Calculated properties

## tetragonal zircon BiVO4 in I41/amd, In substituting for V, 1 in 6
HSE06 hybrid DFT results
calculated largest E_g near the Fermi energy: 2.829 eV
calculated energy gap between occupied and unoccupied states: 0.029 eV

## wolframite indium niobate, P_In, 1 of 4 replaced
PBEsol0 results
calculated largest E_g near the Fermi energy: 3.318 eV
calculated energy gap between occupied and unoccupied states: 3.318 eV

## beta-indium monoselenide in No. 194
DFT-LDA results
calculated largest E_g near the Fermi energy: 0.238 eV
calculated energy gap between occupied and unoccupied states: 0.238 eV
observed: band gap = 1.34 eV (12 K, photoluminescence)

## Zn4Cd3Se7 in No. 146
HSE06 hybrid DFT results
calculated largest E_g near the Fermi energy: 1.886 eV
calculated energy gap between occupied and unoccupied states: 1.886 eV

## TlIn5S6 in P21/m
HSE06 hybrid DFT results
calculated largest E_g near the Fermi energy: 1.823 eV
calculated energy gap between occupied and unoccupied states: 1.823 eV

## FeSr2O3 in No. 71
B3LYP results
calculated largest E_g near the Fermi energy: 2.076 eV
calculated energy gap between occupied and unoccupied states: 2.076 eV
largest atomic spin magnetic moment: 3.470 Bohr magnetons
observed: FeSr2O3 (phase not stated): ordered moment = 3.1 μB (for Fe)

## ordered Mg0.5Cd0.5Se0.75Te0.25 in No. 160, neutral Cu_i, simulation box of 32 atoms
r2SCAN meta-GGA results
calculated largest E_g near the Fermi energy: 0.852 eV
calculated energy gap between occupied and unoccupied states: 0.000 eV

## Ge2N2O in No. 36, Br_O, 25% Br-doped
AM05 results
calculated largest E_g near the Fermi energy: 2.061 eV
calculated energy gap between occupied and unoccupied states: 0.000 eV

## ordered Mg0.5Zn1.5SnO4 in No. 12
HSEsol results
calculated largest E_g near the Fermi energy: 2.978 eV
calculated energy gap between occupied and unoccupied states: 2.978 eV

## Ge2Si in No. 5
HSE06 hybrid DFT results
calculated largest E_g near the Fermi energy: 1.281 eV
calculated energy gap between occupied and unoccupied states: 1.281 eV

## MgLiCsS2 in No. 119, neutral V_Cs, simulation box of 25 atoms
DSH results
calculated largest E_g near the Fermi energy: 4.367 eV
calculated energy gap between occupied and unoccupied states: 1.076 eV
net magnetic moment of the simulation cell (spin only): 1 Bohr magnetons
largest atomic spin magnetic moment: 0.189 Bohr magnetons

## Ga3PAsSb in No. 115, neutral P_As, simulation box of 24 atoms
B3PW91 results
calculated largest E_g near the Fermi energy: 1.250 eV
calculated energy gap between occupied and unoccupied states: 1.250 eV